Simulation summary

Within r²SCAN, CaRh₃B₂ [P6/mmm] is found to have a volume per atom of 13.0 A^3/atom. In the lab, CaRh3B2 (P6/mmm) shows a volume of 12.98 Å³/atom (diffraction).
Y₄InN₃ [P6₃/mmc] was studied in r²SCAN, where its Wulff shape elongation equals 1.1, its equilibrium morphology flatness equals 1, its weighted surface energy γ̄ (Wulff shape) equals 1.45 J m-2, its formation energy E_f of 5 nm NPs equals -1.392 eV atom⁻¹ and its Wulff crystal sphericity equals 0.948.
Within r²SCAN, YPt₃Al₂ [P6₃/mmc] is found to have a volume per atom of 17.1 A^3/atom.
Within r2SCAN+U, YGa8V7O24 [P-3m1] is found to have a volume per atom of 10.6 A^3/atom.
Within r²SCAN, Co2Si [Pnma] is found to have a bulk modulus K of 235 GPa.
The (1 0 0) surface of SrRhPb [C2/m] was studied in r²SCAN, where its WF equals 3.21 eV.
Within r2SCAN+rVV10, Lu2IrAg [Fm-3m] is found to have a bulk modulus K of 125 GPa.
Ba₄In₆O₁₃ [Iba2] was studied in HSE06, where its theoretical direct gap E_g^dir equals 1.63 eV.
Sn₂Ge₂O₇ [P1̄] was studied in r²SCAN, where its ΔE_f equals -1.68 eV atom⁻¹.
Within the study of adsorption in HSE06+D4 (starting from r2SCAN's structures), the (1 1 0) surface of Nb₃Tc [P4/mmm] is found to have an oxygen adsorption energy E_ads at the HSE06-D4 level of -2.71 eV.
Within HSE06, as a correction to r2SCAN+rVV10, the (001) surface of MgHg4Te5 [I-4m2] is found to have an ionization energy I from DFT-HSE06 of 5.07 eV and a HSE06 electron affinity of 4.48 eV.
Within PBEsol, ZrCuGe [Pnma] is found to have a shear modulus μ of 80 GPa and a modulus of elasticity of 204 GPa.
SrCaTbBiO₆ [P2₁] was studied in r2SCAN+rVV10, where its energy separation to the next conduction band at the CBM equals 0.19 eV, its smallest energy separation to the next band among states near the valence band maximum equals 0.00 eV, its lowest hole effective mass in any crystal direction equals 4.16 mₑ, its highest hole effective mass in any crystal direction equals 7.27 mₑ, its energy separation between the VBM and the opposite-spin valence band edge equals 0.00 eV and its VB1–VB2 splitting at the VBM equals 0.00 eV.
Within r²SCAN, barium tantalum oxynitride [P4/mmm] is found to have a theoretical E_g of 0.72 eV. Experimentally, BaTaO2N (cubic perovskite, Pm-3m) has a band gap of 1.8 eV (powder, diffuse reflectance).
Nb₅Te₄ [I4/m] was studied in PBEsol, where its volume per atom equals 21.3 A^3/atom. As measured, it has a volume of 21.63 Å³/atom (diffraction).
C54 titanium disilicide [Fddd] was studied in r²SCAN, where its Wulff shape elongation equals 1.08, its equilibrium morphology flatness equals 1.166, its Wulff area fraction of the main facet family equals 57 %, its weighted surface energy γ̄ (Wulff shape) equals 1.76 J m-2, its formation energy E_f of 5 nm NPs equals -0.329 eV atom⁻¹ and its Wulff crystal sphericity equals 0.94.
Within r²SCAN, Tc₂Co₃Al [Cmmm] is found to have a lowest energy change on exchanging the positions of two dissimilar atoms of 0.15 eV.
Within HSE06, Sr2TiSi2O8 [P4bm] is found to have a total magnetic moment per atom of 0.00 μB per atom.
The (11-23) surface of Co4AlSi3 [R3] was studied in r²SCAN, where its surface energy equals 2.36 J m-2.
Within r2SCAN+rVV10, Er4BTe3 [Cmmm] is found to have a volume per atom of 25.8 A^3/atom.
Within r²SCAN, La₃Rh₂ [R3̄] (remark: the magnetic order is undecided) is found to have a maximum atomic magnetic moment μ_max of 0.02 μ_B, a volume magnetization μ_0M of 0.02 T and an absolute spin polarisation at the Fermi level of 11 %.
CuC₂N₃H₂ [P1̄] was studied in r2SCAN+rVV10, where its Wulff shape elongation equals 1.02, its equilibrium morphology flatness equals 2.74, its Wulff area fraction of the main facet family equals 47 %, its weighted surface energy γ̄ (Wulff shape) equals 0.32 J m-2, its formation energy E_f of 5 nm NPs equals 0.093 eV atom⁻¹ and its Wulff crystal sphericity equals 0.79.
Within r2SCAN+rVV10, ordered ZnTe₀.₈₇₅Se₀.₁₂₅ [P4̄2m] is found to have a mass per unit volume of 5.67 g/cc, an energy relative to competing phases of 8 meV atom⁻¹ and a cohesive energy per atom of 2.67 eV atom⁻¹.
The (0 1 0) surface of Li₂SnSe₃ [Cc] was studied in r2SCAN+rVV10, where its surface energy equals 0.47 J m-2.
spinel Y₂MgSe₄ was studied in HSE06, where its theoretical direct gap E_g^dir equals 2.19 eV, its theoretical E_g (with SOC) equals 2.04 eV, its mass per unit volume equals 4.37 g/cc and its energy relative to competing phases equals 4 meV atom⁻¹.
AgIn₇Te₄Se₁₆ [I4̄] was studied in r2SCAN+rVV10, where its volume per atom equals 28.1 A^3/atom.
Within a learned potential (on structures that it relaxed and DFT didn't), Zr₂Fe₃Al [P6₃/mmc] (ion: Fe, by: vacancy, directions: 1) is found to have an activation energy for iron migration by the vacancy mechanism along the most favourable path, from a machine-learned interatomic potential of 1.35 eV.
The (1 1 1) surface of diamond-cubic germanium [Fd3̄m] was studied in r2SCAN+rVV10, where its surface energy equals 1.49 J m-2. As measured, it has a surface energy of 1.06 J/m² ((111) face, specific surface energy of cleavage plane, near liquid nitrogen temperature).
Ti₃SiO [Cmcm] was studied in r²SCAN, where its volume per atom equals 13.0 A^3/atom.
Within r²SCAN, the (2 1 1) surface of YNi₄P₂ [P4₂/mnm] (remark: on (211), N next to Y, H to Ni and Y) is found to have a NH₃ dissociation barrier relative to the adsorbed molecule at the r2SCAN level of 0.89 eV and a transition-state (TS) energy for NH₃ splitting at the r2SCAN level of -0.304 eV.
Within HSE06, Lu(SeO3)F [P21/c] is found to have a theoretical E_g of 5.94 eV.
Within HSE06, Ag₁₆Mg₇CdGe₈O₃₂ [I4̄] is found to have a theoretical E_g of 1.81 eV.